Calculated properties

Formula & Symmetry & Case & Method & Remark & Result & measured \\
\hline
BrLaNiO6 & P312 & magnetic configuration: parallel & r2SCAN meta-GGA & - & largest atomic spin magnetic moment 1.632 Bohr magnetons & - \\
NiS4Zr2 & Cm & under uniaxial strain of -4.5% in the [010] direction & HSE06 hybrid DFT & - & theoretical minimum direct energy gap 0.422 eV & - \\
Cs5AuO2S & P4/mmm & - & MACE-MPA-0 (machine-learned potential) & - & modulus of rigidity (Hill average) 8.78 GPa; isotropic Young's modulus in the Voigt–Reuss–Hill (VRH) scheme 23.06 GPa; stiffness matrix element C11 36.86 GPa; stiffness matrix element C12 10.50 GPa; stiffness matrix element C13 10.02 GPa; stiffness matrix element C33 51.67 GPa & - \\
S2Se4TiZr2 & P3m1 & +2% (0001) biaxial strain & r²SCAN+D3(BJ) & - & strain perpendicular to the (0001) plane -0.960 % & - \\
Fe6Ge6Hf & P6/mmm & -0.8% (10-10) biaxial strain & BLYP & - & net spin moment 0.66 μB per atom & - \\
PtSeTe & - & 2D form & r²SCAN+rVV10 & - & valence band maximum below the vacuum level 5.59 eV & - \\
ordered MgS0.2Se0.8 & Immm & - & MS2 & doubtful & effective mass of electrons 0.30 m₀ & - \\
ordered Cd0.5Hg0.25Zn0.25S & Cm & - & WC & - & theoretical Eg 0.59 eV & - \\
AsU & P63/mmc & - & r2SCAN meta-GGA & - & E_form -0.86 eV atom⁻¹ & AsU (Fm-3m): formation enthalpy = -234.3 kJ/mol (298.15 K, National Bureau of Standards selected thermochemical value) \\
As2CaFeO6 & R3 & - & DFT (PBEsol) & - & cell volume per atom 13.0 Å³/atom & - \\
Ag2GeHgSe2Te2 & P1 & - & evGW@r²SCAN & doubtful & theoretical Eg 0.81 eV & - \\
AcBi2Li2Na & P-3m1 & - & HSE06 hybrid DFT & - & theoretical Eg 0.68 eV & - \\
WCr2PtC & P4/mmm & - & r²SCAN+rVV10 & - & cell volume per atom 12.6 Å³/atom & - \\
O8P2RbTa & C2/m & under uniaxial strain of +0.5% in the [001] direction & HSE06 hybrid DFT & - & distance from tantalum to the furthest atom in its first coordination sphere 1.965 Å & - \\
Fe2Ir2Co2GaSi & P-4m2 & - & DFT (PBEsol) & - & lowest zone-center optical phonon frequency (negative if imaginary) 91.47 cm^-1 & - \\
fcc Ar & Fm-3m & +0.8% biaxial strain in the (111) plane & PET-OMat-S+D3(BJ) (machine-learned potential) & - & cell volume per atom 39.4 Å³/atom & - \\